{"compound": "NiCd3", "space_group": "Pm-3m", "method": "DFT (PBEsol)", "density of electronic states g(E) within roughly 0.2 eV on either side of the Fermi level [states/eV per atom]": 0.410, "average Fermi velocity [10⁵ m/s]": 8.981, "Hill-averaged shear modulus GH [GPa]": 31.20, "E_Hill [GPa]": 84.69, "elastic stiffness coefficient c11 [GPa]": 121.3, "elastic stiffness coefficient c12 [GPa]": 87.76}
{"compound": "coesite (silicon(IV) oxide)", "space_group": "C2/c", "system": "ε_biax = -1.5% in the (001) plane", "expt.": "unstrained SiO2 (P42/mnm): highest zone-centre phonon 966.2 cm⁻¹ (Raman)", "method": "Vashishta (force field)", "remark": "without LO-TO splitting", "highest-frequency Γ mode without LO–TO splitting [cm⁻¹]": 582}
{"compound": "cesium indium chloride CsInCl4", "space_group": "P42/nmc", "system": "at 2 GPa", "method": "DFT (PBEsol)", "a-axis length [Å]": 6.843, "cell length c [Å]": 8.275, "calculated density [g/cm3]": 3.339, "nearest-neighbor distance averaged over all atoms [Å]": 2.517, "shortest In–neighbor distance in the first coordination shell [Å]": 2.347, "first-shell In bond distance (max.) [Å]": 2.347}
{"compound": "cubic sodium tetrathiophosphate", "expt.": "Na3PS4 (P-421c): band gap 4.05 eV (powder, UV-vis diffuse reflectance)", "method": "DFT (PBEsol)", "calculated band gap Eg [eV]": 2.14}
{"compound": "Pb4SnS4Se", "space_group": "R3m", "system": "ε_biax = -2.4% in the (11-20) plane", "method": "DFT (PBE)", "a-axis length [Å]": 4.199, "cell length c [Å]": 50.88, "calculated density [g/cm3]": 7.255, "nearest-neighbor distance averaged over all atoms [Å]": 2.919, "shortest Se–neighbor distance in the first coordination shell [Å]": 3.019, "first-shell Se bond distance (max.) [Å]": 3.071}
{"compound": "platinum iridium nickel silicide Pt2IrNiSi4", "space_group": "Pm", "system": "under uniaxial strain of +1.5% in the [001] direction", "method": "DFT-LDA", "density of electronic states g(E) within roughly 0.2 eV on either side of the Fermi level [states/eV per atom]": 0.259}
{"compound": "27R-carborundum", "system": "uniaxial [1-100] strain of +1.5%, laterally clamped", "method": "PET-OMAD-S (machine-learned potential)", "energy relative to the unstrained structure [meV/atom]": 3.308, "σ_uniaxial (tensile > 0) [GPa]": 6.831}
{"compound": "ordered CuIn0.5Al0.5O2", "space_group": "C2/m", "system": "under uniaxial strain of +1.6% in the [010] direction", "method": "GLLB-SC", "calculated band gap Eg [eV]": 2.37}
{"compound": "ordered CuIn0.5Ga0.5O2", "space_group": "Pmma", "method": "SevenNet-0+D3(BJ) (machine-learned potential)", "remark": "without LO-TO splitting", "highest-frequency Γ mode without LO–TO splitting [cm⁻¹]": 728}
{"compound": "ordered Sc0.8Al0.2N", "space_group": "C2/m", "system": "+3% biaxial (010) strain at constant perpendicular cell length", "method": "DFT (PBE)", "electron effective mass [m0]": 0.29}
{"compound": "cubic double perovskite Ba2CaOsO6", "system": "+1% biaxial (111) strain at constant perpendicular cell length", "method": "WC", "remark": "not the ground state", "net magnetization [μ_B/atom]": 0.16}
{"compound": "hafnium(IV) telluride", "space_group": "P-3m1", "method": "r2SCAN+rVV10", "volume [Å^3/atom]": 30.9}